Computed values

Q: What does HSE give for TaLa3S7 (Cmcm) (biaxial ε_∥ = +1%, (001) plane)?
A: The computed E_gap is 2.00 eV.

Task: estimate the HSE result for GaPd2La (P63/mmc).
Answer: computed E_gap 0.00 eV

Q: What does MS-PBEl give for MoZnO4 (P2/c) (remark: doubtful: it includes the strain energy of another functional's geometry)?
A: The formation energy per atom is -1.67 eV per atom.
Experiment gives MoZnO4 (P-1) a formation enthalpy of -1139.7 kJ/mol.

Q: What does r²SCAN give for monoclinic Ga2S3 (Cc) (+2.25% shear strain between [001] and [010])?
A: The computed E_gap is 2.32 eV.
Experimentally, unstrained Ga2S3 (monoclinic, Cc) has a band gap of 3.05 eV (single crystal, 300 K, thermoreflectance).

Q: What does HSE give for CdCa3S4 (Pmmm)?
A: The computed minimum direct band gap is 3.228 eV and the median optical transition energy is 7.202 eV.

Task: estimate the mTASK result for B2 FeCo (uniaxial strain ∥ [001]: -0.8%).
Answer: total magnetic moment per atom 2.46 μB/atom
As measured, FeCo (Pm-3m) has a net moment of 2.42 μB/atom (at room temperature, by vibrating sample magnetometry, on an annealed powder).

Task: estimate the HSE06+D3 result for ordered GaTe0.5Se0.5 (P-6m2).
Answer: computed minimum direct band gap 1.022 eV
Experimentally, GaTe0.5Se0.5 (alloy, monoclinic, C2/m) has a band gap of 1.8 eV (nanostructure, photoluminescence).

Q: What does r²SCAN give for Os3MnHf2 (R-3m)?
A: The D(E) averaged from about 0.2 eV below to about 0.2 eV above E_F is 0.631 states/eV per atom, the DOS spin polarization near E_F is -2.55 % and the largest atomic spin magnetic moment is 3.050 Bohr magnetons.

Q: What does r2SCAN+D3(BJ) give for C5H11NO2 (P21/c) (remark: doubtful)?
A: The m_h* (harmonic average over directions) is 5.039 m0.

Q: What does GGA-PBEsol give for PtCoFe2 (I4/mmm) (remark: doubtful)?
A: The magnetocrystalline anisotropy energy (positive for an easy axis) is 0.223 meV/atom and the magnetocrystalline anisotropy constant K (K > 0 for an easy axis) is 2.947 MJ/m³.

Task: estimate the HSE06+D3 result for PNO2F6 (C2/m) (biaxial ε_∥ = -2%, (001) plane).
Answer: average volume per atom 11.9 Å³ per atom

Q: What does r²SCAN give for PdBa4 (Fdd2)?
A: The formation energy per atom is -0.28 eV per atom.

Task: estimate the DFT-LDA result for NbF5 (P4/n).
Answer: computed E_gap 5.15 eV

Q: What does rev-vdW-DF2 give for Nb4CrMoB4 (P4/m)?
A: The D(E) averaged from about 0.2 eV below to about 0.2 eV above E_F is 0.341 states/eV per atom.

Task: estimate the SevenNet-l3i5 (machine-learned potential) result for AuBSe2 (I-42d) (remark: without LO-TO splitting).
Answer: highest-frequency Γ mode without LO–TO splitting 506 1/cm

Q: What does HSE give for Na2CN2 (C2/m)?
A: The computed E_gap is 4.24 eV.